First-principles data

Q: What does MACE-MPA-0 (machine-learned potential) give for YAlN2 (space group #129)?
A: The volume is 12 Å³ per atom.

Task: estimate the DFT-PBEsol result for SiC (space group #156) (+0.75% biaxial strain in the (0001) plane).
Answer: volume 11 Å³ per atom
In the lab, unstrained SiC (R3m) shows a volume of 10.34 Å³/atom (diffraction).

Q: What does DFT-PBEsol give for GeC (space group #166) (+3% uniaxial strain along [1-100])?
A: The volume is 13 Å³ per atom.

Task: estimate the DFT (LDA) result for ordered CdS0.5Se0.5 (space group #156).
Answer: volume 26 Å³ per atom